Simulation summary

1. hexagonal dilithium peroxide [No. 194], biaxially strained by -3% in the (10-10) plane: QSGW calculated smallest direct gap 7.680 eV [expt.: unstrained LiO (P63/mmc): optical gap = 3.0 eV (powder, 295 K, UV/Vis diffuse reflectance)]
2. HP1-silicon(IV) sulfide, under uniaxial strain of -2.4% in the [001] direction: BEEF-vdW calculated smallest direct gap 3.640 eV
3. Rb2CuAgHfTe4 [No. 21], at a pressure of 2 GPa: N12 calculated smallest direct gap 1.608 eV
4. CsNa2AsSe4 [I-42m]: HSE06 calculated smallest direct gap 2.442 eV, hole mass (harmonic mean over directions) 1.536 m_e
5. Ge2N2O [Imm2], +2% biaxial strain in the (100) plane, other dimensions held: HSE06@PBE calculated smallest direct gap 4.112 eV
6. LaFCl2 [No. 160]: HSE06+D3 (remark: doubtful: two programs disagree under rev-vdW-DF2) calculated smallest direct gap 6.196 eV
7. xenon [No. 229]: RS-DDH+SOC calculated smallest direct gap 9.412 eV [expt.: Xe (Fm-3m): band gap = 9.28 eV (experimental value quoted from Haensel et al.)]
8. Cd6S5Te [No. 146]: LDA calculated smallest direct gap 0.820 eV
9. ScGaAl2O6 [No. 164], under uniaxial strain of -3% in the [0001] direction: PBE0 calculated smallest direct gap 5.982 eV
10. SnGe2SiO8 [No. 65], +1.6% strain along [010], no Poisson relaxation: mBJ calculated smallest direct gap 3.477 eV
11. α-phosphorus(V) nitride [No. 15]: vdW-DF-C09 calculated smallest direct gap 3.755 eV
12. In2Se5 [No. 9], under uniaxial strain of -3% in the [100] direction: r2SCANh calculated smallest direct gap 2.170 eV
13. YBiO2Se [Cmcm], +2.4% biaxial strain in the (100) plane, other dimensions held: HSE06 calculated smallest direct gap 2.570 eV, hole mass (harmonic mean over directions) 0.569 m_e, energy relative to the unstrained cell 11.90 meV/atom, mean in-plane stress, positive in tension 4.227 GPa
14. C4H6Cl10Si4 [P-1], at 4 GPa: DD-RSH-CAM calculated smallest direct gap 8.013 eV
15. ordered CdS0.25Te0.75 [No. 156]: PBEsol calculated smallest direct gap 0.194 eV
16. SrSiNbVO8 [No. 143]: LC-ωPBE calculated smallest direct gap 10.18 eV
17. ZnInGaSe3Te [No. 1], under uniaxial strain of -2.4% in the [100] direction: PBEsol+D3 calculated smallest direct gap 0.988 eV
18. Cs2BeSi [No. 63]: r²SCAN calculated smallest direct gap 0.955 eV
19. C3H5N9 [No. 2], at a pressure of 1.5 GPa: HSE06+D3(BJ) calculated smallest direct gap 4.541 eV
20. Ga4AlPN6 [No. 146], at the lattice parameters of Ga4AlBN6: HSE06 calculated smallest direct gap 2.589 eV, hole mass (harmonic mean over directions) 1.367 m_e
21. lead metastannate [No. 12], biaxially strained by +0.75% in the (001) plane: r2SCAN+rVV10 calculated smallest direct gap 2.591 eV [expt.: unstrained PbSnO3 (Fd-3m): band gap = 2.8 eV (powder, UV-vis diffuse reflectance)]
22. zirconium oxide [No. 29]: DD-RSH-CAM calculated smallest direct gap 6.652 eV [expt.: ZrO2 (monoclinic, P21/c): smallest direct gap = 5.3 eV (electron energy loss spectroscopy)]
23. Ag2ZnS2 [No. 14]: HSE06 calculated smallest direct gap 1.684 eV
24. Li4SnSiS6 [No. 1], under uniaxial strain of +3% in the [100] direction: HSE06 calculated smallest direct gap 3.571 eV, median energy of the optical transitions 7.916 eV, energy relative to the unstrained cell 2.836 meV/atom, uniaxial stress, positive in tension 1.555 GPa
25. Cd4Zn2S3Te3 [P3m1]: PBEsol (remark: doubtful: the gap is so narrow that the bands may be crossed or inverted) calculated smallest direct gap 0.072 eV
26. CuPN2 [No. 122], biaxially strained by -2.4% in the (001) plane: PBEsol calculated smallest direct gap 2.110 eV
27. InAs [Pa-3]: PBE0 calculated smallest direct gap 0.672 eV [expt.: InAs (sphalerite, F-43m): band gap = 0.36 eV (at Γ)]
28. MgZn4S3Se2 [No. 119], at the lattice parameters of CdZn4S3Se2: HSE06 calculated smallest direct gap 3.120 eV
29. Mg2AgAlTe4 [No. 121], biaxially strained by -1% in the (100) plane: vdW-DF-cx calculated smallest direct gap 1.882 eV
30. ordered Zr0.75Ti0.25O2 [No. 215]: evGW@r2SCAN calculated smallest direct gap 6.168 eV
31. Cu2ZnSiS2Te2 [No. 5]: HSE06 calculated smallest direct gap 1.803 eV, median energy of the optical transitions 5.466 eV
32. Al8As7Sb [I-42m]: revM11 calculated smallest direct gap 6.189 eV